Simulation summary

Br1 La1 O1 (space group P4/nmm) / revPBE (remark: it relaxed far from the starting structure) / volume per atom 31.0 A^3/atom; vs experiment: volume = 21.07 Å³/atom (diffraction)
Cd1 Se4 Sn1 Tl2 (space group I-42m) / RPBE / volume per atom 32.5 A^3/atom
beta-Ag2Te (space group P21/c) / revPBE+D3 / volume per atom 21.5 A^3/atom; vs experiment: volume = 22.61 Å³/atom (diffraction)
cubic ScN / vdW-DF3-opt2 / volume per atom 11.3 A^3/atom; vs experiment: volume = 11.39 Å³/atom (diffraction)
MnP-type PdGe (space group Pnma) / PBE / volume per atom 16.6 A^3/atom; vs experiment: volume = 15.75 Å³/atom (diffraction)
Ag8SnSe6 (space group Pmn21) / r2SCAN (remark: it relaxed far from the starting structure) / volume per atom 23.3 A^3/atom; vs experiment: volume = 22.80 Å³/atom (diffraction)
Al2 Co3 O12 Si3 (space group Ia-3d) / vdW-DF3-opt2 / volume per atom 9.4 A^3/atom; vs experiment: volume = 9.40 Å³/atom (diffraction)
K1 Nb3 O8 (space group Cmcm) / optB88-vdW / volume per atom 15.2 A^3/atom; vs experiment: volume = 14.91 Å³/atom (diffraction)
tetragonal Mn2B (space group I4/mcm) / optB86b-vdW / volume per atom 8.7 A^3/atom; vs experiment: volume = 9.29 Å³/atom (diffraction)
O5 Sb2 (space group C2/c) / LDA / volume per atom 11.3 A^3/atom; vs experiment: volume = 11.37 Å³/atom (diffraction)
hexagonal close-packed Ti / revTPSS / volume per atom 17.0 A^3/atom; vs experiment: volume = 17.64 Å³/atom (diffraction)
hexagonal WC (space group P-6m2) / r2SCAN+D4 / volume per atom 10.4 A^3/atom; vs experiment: volume = 10.38 Å³/atom (300 K, diffraction)
Ce1 P2 S7 Tl2 (space group P21/c) / PBEsol / volume per atom 25.1 A^3/atom; vs experiment: volume = 25.06 Å³/atom (175 K, diffraction)
FeSb2O4 (space group P42/mbc) / BEEF-vdW / volume per atom 16.5 A^3/atom; vs experiment: volume = 15.58 Å³/atom (diffraction)
B1 LuN / HSE06 / volume per atom 13.5 A^3/atom; vs experiment: volume = 13.53 Å³/atom (diffraction)
tolbachite (CuCl2) (space group C2/m) / vdW-DF3-opt2 / volume per atom 21.3 A^3/atom; vs experiment: volume = 21.92 Å³/atom (diffraction)
iseite (Mn2Mo3O8) / rVV10 / volume per atom 11.7 A^3/atom; vs experiment: volume = 11.50 Å³/atom (diffraction)
monoclinic MoO2 (space group P21/c) / r2SCAN0 / volume per atom 10.9 A^3/atom; vs experiment: volume = 10.83 Å³/atom (diffraction)
rock-salt YS / vdW-DF-cx / volume per atom 20.5 A^3/atom; vs experiment: volume = 20.65 Å³/atom (diffraction)
Be3Al2Si6O18 beryl / r2SCAN, at 300 K with vibrations / volume per atom 11.8 A^3/atom; vs experiment: volume = 11.64 Å³/atom (diffraction)
CsCl-type YAu / rev-vdW-DF2 / volume per atom 22.9 A^3/atom; vs experiment: volume = 22.54 Å³/atom (diffraction)
Cd2 Sb2 Sr1 (space group P-3m1) / HSE06 / volume per atom 30.6 A^3/atom; vs experiment: volume = 30.04 Å³/atom (diffraction)
Cr2O3 (space group R-3c) / PBE0 / volume per atom 9.6 A^3/atom; vs experiment: volume = 9.65 Å³/atom (diffraction)
Bi3 Cs1 Se5 (space group Pnma) / r2SCAN+D4 / volume per atom 32.7 A^3/atom; vs experiment: volume = 32.86 Å³/atom (293 K, diffraction)